First-principles data

InAuMg in F$\bar{4}$3m by DFT-LDA => stiffness matrix element C44 24.23 GPa, Poisson's ratio (Voigt–Reuss–Hill average) 0.369, v$_{L}$ (polycrystal) 3.584 km s⁻¹, polycrystalline transverse sound velocity 1.631 km s⁻¹, Debye temperature (elastic) 197.0 K
TiWSi$_{4}$ in P4/nmm by GGA-PBEsol => V/N 13.6 A^3/atom
Nb5Mo in Cmmm, -1.2% uniaxial strain along [010] by r²SCAN => wavenumber of the lowest-lying optical phonon at the Brillouin zone centre (negative if imaginary) 123.2 cm⁻¹
Rb2SrOsO6 in Fm-3m by DFT-LDA => calculated E$_{g}$ 0.98 eV
Ti$_{2}$Ge in I4/mmm by r²SCAN => formation energy per atom -0.52 eV per atom
γ-CuBr by r²SCAN => V/N 22.6 A^3/atom; vs measured: volume 23.03 Å³/atom (diffraction)
GaCuPt$_{2}$ in P4/mmm by AM05 => density of states N(E) averaged over approximately E$_{F}$ ± 0.2 eV 0.197 states/eV per atom, avg. Fermi velocity v$_{F}$ 5.180 10⁵ m/s
P2S3 in Pnma by mTASK => electron effective mass m* 0.49 m0
ZnNb$_{3}$ in Pm$\bar{3}$n by GGA-PBEsol => bulk modulus B$_{0}$ 173 GPa
3R-WS2 in R3m, -1.6% uniaxial strain along [1-100] by rVV10 (remark: without LO-TO splitting) => ω$_{max}$(Γ) 415 cm⁻¹; vs measured: WS2 (P63/mmc): highest zone-centre phonon 438 cm⁻¹ (at 300 K, by infrared reflectance, on a pressed pellet)
Al$_{3}$PAsSb in P3m1 by r²SCAN+SOC => hole effective mass (harmonic mean over directions) 0.250 m0
Co$_{3}$Ta in Pmmn by EAM (force field) => V/N 12.3 A^3/atom; vs measured: Co3Ta (Pm-3m): volume 12.36 Å³/atom (diffraction)
Pt$_{8}$Co in I4/mmm, (001)-plane biaxial strain: +1.5% by SevenNet-0 (machine-learned potential) (remark: without LO-TO splitting) => ω$_{max}$(Γ) 137 cm⁻¹
PtIrRuV in Pmmm by r²SCAN => V/N 13.9 A^3/atom
Ir3PtCu4 in P4/mmm by PET-OMAD-S (machine-learned potential) => stiffness matrix element C44 96.63 GPa, Poisson's ratio (Voigt–Reuss–Hill average) 0.341, v$_{L}$ (polycrystal) 4.494 km s⁻¹, polycrystalline transverse sound velocity 2.210 km s⁻¹, Debye temperature (elastic) 314.7 K
CdCs$_{2}$S$_{2}$ in Ibam, (010)-plane biaxial strain: +0.8% by MS1 => strain energy per atom 0.371 meV/atom, ⟨σ$_{∥}$⟩ (tension positive) 0.294 GPa